Simulation summary

MnPdO$_4$ in P$\bar{1}$, #2 was studied in r2SCAN, where its net magnetic moment equals 0.0 μB/atom.
Within PBEsol, CdZn3Te4 in R3m (+4.5% uniaxial strain along [11-20]) (remark: without LO-TO splitting) is found to have a highest zone-center phonon frequency of 191 cm-1.
Ti$_4$P$_5$ in I4/m, #87 was studied in MS-B86bl, where its density of states within about 0.2 eV of the Fermi level equals 0.345 states/eV per atom.
Within r2SCAN+rVV10, W$_2$CoPt in Pmm2, #25 is found to have a formation energy of 0.0 eV/atom.
RbKSe in Pnma, #62 was studied in mBEEF, where its volume equals 37 Å³/atom.
Within MACE-MPA-0 (machine-learned potential), CuPtNiAl3 in P4mm (remark: without LO-TO splitting) is found to have a highest zone-center phonon frequency of 329 cm-1.
MgP$_2$ in Pna2$_1$, #33 was studied in LDA (remark: doubtful: it includes the strain energy of another functional's geometry), where its formation energy equals -0.4 eV/atom.
Ag$_2$HgI$_4$ in I$\bar{4}$2m, #121 was studied in HISS, where its volume equals 39 Å³/atom. Measurements on Ag2HgI4 (I-4) find a volume of 36.01 Å³/atom (diffraction).
Ag$_3$TaSe$_4$ in P$\bar{4}$3m, #215 was studied in PBEsol (remark: without LO-TO splitting), where its highest zone-center phonon frequency equals 250 cm-1.
Within PBEsol+D3(BJ), NaLiAgBi in F$\bar{4}$3m, #216 is found to have a formation energy of -0.3 eV/atom.
Zr$_2$GaC in P6$_3$/mmc, #194 was studied in r2SCAN (remark: doubtful), where its phonon-limited resistivity at 300 K equals 29 μΩ cm.
BeZnTe$_2$ in R3m, #160 was studied in mBEEF, where its volume equals 26 Å³/atom.
Within PBEsol, WFe4 in Fmmm (remark: doubtful: it relaxed to a cell whose proportions differ from the given one's by over 8%) is found to have a net magnetic moment of 1.7 μB/atom.
Ta$_2$Ru in I4/mcm, #140 was studied in HSE06 (remark: doubtful: it includes the strain energy of another functional's geometry), where its formation energy equals -0.2 eV/atom.
Ba$_3$MgO$_4$ in P6$_3$/mmc, #194 was studied in HSE06, where its calculated band gap equals 1.7 eV.
Within TM, Ag4TeSe5 in I4/m (remark: doubtful: it includes the strain energy of another functional's geometry) is found to have a formation energy of 0.0 eV/atom.
Within HSE06+D3(BJ), TlHSe in P$\bar{1}$, #2 is found to have a formation energy of -0.1 eV/atom.
Within r2SCAN+D3(BJ)-ATM, Au$_3$In in Pmmn, #59 (under uniaxial strain of -3% in the [001] direction) is found to have a density of states within about 0.2 eV of the Fermi level of 0.309 states/eV per atom and a uniaxial stress, positive in tension of -1.640 GPa.
Within HSE06, VRu$_3$O$_8$ in Immm, #71 is found to have a calculated band gap of 0.0 eV.
TiHfZr2 in P4/mmm was studied in r2SCAN, where its density of states within about 0.2 eV of the Fermi level equals 1.528 states/eV per atom, its mean Fermi velocity equals 3.715 10⁵ m/s, its Drude plasma energy (mean over directions) equals 5.751 eV, its Drude plasma energy (in the basal plane) equals 5.775 eV, its Drude plasma energy (along c) equals 5.703 eV and its resistivity times mean free path, ρλ (mean over directions) equals 6.508 10⁻¹⁶ Ω m².
PdNi in R-3m was studied in r2SCAN, where its volume equals 13 Å³/atom.
ilmenite-type NaNbO3 in R-3 (+1% biaxial strain in the (0001) plane) was studied in r2SCAN, where its strain normal to the (0001) plane equals -0.629 %.
Within LDA, TaTi$_3$Ge$_2$ in I4mm, #107 is found to have a density of states within about 0.2 eV of the Fermi level of 0.720 states/eV per atom.
MgCaO$_2$ in R3m, #160 (external pressure of 4 GPa) was studied in PBEsol, where its lowest optical phonon at the zone centre (negative if imaginary) equals 101.3 cm⁻¹, its mean electronic relative permittivity equals 3.337, its long-wavelength refractive index (mean over directions) equals 1.827 and its birefringence (extraordinary less ordinary index) equals -0.048.
Ba$_2$CdTe$_2$F$_2$ in P$\bar{4}$m2, #115 (using the Ba$_2$ZnTe$_2$F$_2$ cell parameters) was studied in PBE0, where its lowest optical phonon at the zone centre (negative if imaginary) equals 51.93 cm⁻¹.
Ga$_2$AlP$_2$As in P3m1, #156 (+1.2% biaxial strain parallel to (0001)) was studied in r2SCAN, where its strain normal to the (0001) plane equals -0.532 %.
YLi$_5$F$_8$ in I$\bar{4}$m2, #119 was studied in PBEsol (remark: without LO-TO splitting), where its highest zone-center phonon frequency equals 544 cm-1.
Within r2SCAN+D3(BJ)-ATM, MgMoO$_4$ in C2/c, #15 is found to have a volume of 11 Å³/atom. As measured, MgMoO4 (C2/m) has a volume of 13.23 Å³/atom (293 K, diffraction).
TaCu$_2$Zn$_3$ in P4/mmm, #123 was studied in r2SCAN, where its lattice constant a equals 2.858 Å, its lattice constant c equals 9.930 Å, its density equals 10.32 g/cm³ and its mean distance to the nearest neighbour equals 2.567 Å.
Within vdW-DF2, Cs2TiCl4Br2 in C2/m (on the lattice of Cs2HfCl4Br2) (remark: without LO-TO splitting) is found to have a highest zone-center phonon frequency of 290 cm-1.
CsCl-type CoSi in Pm-3m was studied in PBEsol, where its net magnetic moment equals 0.3 μB/atom.
Within HSE06, Li$_2$MgHgF$_6$ in R3, #146 (under uniaxial strain of +3% in the [0001] direction) is found to have a calculated band gap of 5.0 eV.